Calculated properties

MgScY$_2$(1 1 0) surface (space group P4/mmm), 7.4 Å thick layer by optPBE-vdW => work function 3.3 eV
Ta6W5Mo (space group Immm), (010) surface, 6.8 Å film by DFT-r2SCAN => density of states within about 0.2 eV of the Fermi level 0.882 states/eV per atom
As$_2$Ge$_2$Sr, neutral point defect v$_{Ge}$ in a sheet, calculated in a cell of 35 atoms by HSEsol (remark: doubtful) => electron affinity 5.0 eV
In$_3$Sb$_2$Sc$_3$Te$_4$ (space group P-1) by WC => computed band gap 0.0 eV
FeNi$_4$Pd(1 1 0) surface (space group C2/m), 6.4 Å thick layer by CHGNet 0.3.0 (machine-learned potential) => surface energy 1.6 J/m²
YZn$_9$Zr$_2$ (space group R-3m) by DFT-HSE06 => density of states within about 0.4 eV of the Fermi level 0.540 states/eV per atom
Cu$_4$RhTa (space group F-43m), neutral point defect H$_{i}$, supercell size: 24 atoms, reference: pure elements by DFT-r2SCAN => formation energy 0.4 eV
SrAuP (space group Pmmm), neutral Sr vacancy (next to 4 Au and 8 P), 24-atom cell, from the pure elements by DFT-PBEsol => formation energy 3.5 eV
baddeleyite-type O$_2$Ti (space group P2$_1$/c), point defect Te$_{Ti}$, 1 of 16 replaced by r2SCAN50 => computed widest gap near the Fermi level 5.538 eV, computed gap between filled and empty levels 5.538 eV [experimental value: undoped O2Ti (I41/amd): optical gap = 3.2 eV (the edge, not the first allowed direct transition, at room temperature, by optical absorption)]
AgBaF$_6$ (space group C2/m) by DFT-PBEsol => elastic Debye temperature 249.5 K
B$_3$C$_5$CeU$_3$ (space group Pmm2) by SevenNet-0 (machine-learned potential) => elastic Debye temperature 379.6 K
SnTi$_3$ (space group Pm-3m), point defect Rh$_{Ti}$, 1 of 24 replaced by DFT-HSE06 => substitution energy -0.6 eV
Ga$_3$NP$_2$ (space group I-4m2) by DFT-r2SCAN => volume 17 Å³ per atom
Ga$_2$Hf$_6$Zn (space group P-62m), neutral point defect Zn$_{Ga}$, supercell size: 27 atoms, reference: pure elements by PET-OMat-S (machine-learned potential) (remark: doubtful: it relaxed to a cell whose proportions differ from the given one's by over 8%) => formation energy 0.9 eV
Al$_2$O$_6$SrTi(1 0 0) surface (space group C2/c), 7.8 Å thick layer by DFT-PBEsol => computed band gap 4.5 eV
AlN$_6$Sc$_4$Y (space group Pm), neutral point defect v$_{N}$ (next to 1 Al and 5 Sc), supercell size: 24 atoms, reference: pure elements by PET-OMat-S (machine-learned potential) => formation energy 3.4 eV
Br2ICl (space group C2/m) by mTASK (remark: doubtful) => mean electron effective mass 2.57 electron masses
Bi$_5$S$_3$SbTe$_6$, neutral point defect v$_{S}$ (site 1 of 3) in a sheet, supercell size: 30 atoms, reference: pure elements by DFT-r2SCAN (remark: doubtful: the cells may differ in a second way, such as a distortion that only some of them made, so their differences needn't come from the stated change) => formation energy 1.5 eV
Au$_6$Si (space group P4/mmm), point defect Cu$_{Au}$ (site 2 of 3), 1 of 24 replaced by DFT-HSE06 => density of states within about 0.4 eV of the Fermi level 0.267 states/eV per atom
YAgCu (space group I4mm), Sr substituting for Y, 1 in 9 by DFT-r2SCAN => density of states within about 0.4 eV of the Fermi level 0.391 states/eV per atom
NbO$_4$Y(0 1 0) surface (space group P2/c), 5.4 Å thick layer by DFT (LDA) => ionization potential 7.1 eV
RuNi3Si8 (space group Fmmm), neutral Ni vacancy (site 2 of 2), 24-atom cell by optB88-vdW => density of states within about 0.4 eV of the Fermi level 0.269 states/eV per atom
Mo$_2$S$_5$SeTi (space group Cm), 2D form, 1L nanosheet by HISS => computed smallest direct gap 0.766 eV
BIr, (100) slab, approximately 8 Å thick, with Co on the outermost Ir sites by HSE03 (remark: doubtful) => work function 4.7 eV
AlPSSe$_3$ (space group P1) by DFT (LDA) => computed widest gap near the Fermi level 1.447 eV, computed gap between filled and empty levels 1.447 eV
Al$_{16}$Rh$_7$Ti$_6$ (space group Fm-3m) by r2SCAN+rVV10 => density of states within about 0.4 eV of the Fermi level 0.519 states/eV per atom
Ge$_5$Si (space group R32), neutral point defect v$_{Si}$, Ge-rich environment, 48 atoms per supercell by DFT (LDA) (remark: doubtful: it includes the strain energy of another functional's geometry) => formation energy 2.6 eV
HgS$_3$Zn$_2$(11-20) surface (space group P3m1), 9.7 Å thick layer by DFT-HSE06 => surface energy 0.3 J/m²
C$_{12}$Ca (space group P6/mmm) by r2SCAN+D3(BJ) => lattice constant a 4.291 Å, density 2.503 g/cm³, mean distance to the nearest neighbour 1.524 Å
CaCo$_2$NSi$_2$ (space group I4/mmm), point defect O$_{N}$, 1 of 5 replaced by HSE12 => density of states within about 0.4 eV of the Fermi level 0.319 states/eV per atom
CdHg3Se2Te2 (space group R3m), (11-20) surface, 4.5 Å film by HSE12 => ionization potential 5.9 eV
imiterite Ag$_2$HgS$_2$ by DFT-PBEsol => volume 20 Å³ per atom [experimental value: volume = 20.34 Å³/atom (diffraction)]